Calculated properties

compound, space group, expt., functional, volume per atom [Å^3/atom]
TlNO3, Pmmn, "TlNO3 (Pnma): volume = 15.61 Å³/atom (300 K, diffraction)", r2SCAN, 15.2
Pd3Se5Cl, P31m, -, r2SCAN+rVV10, 20.2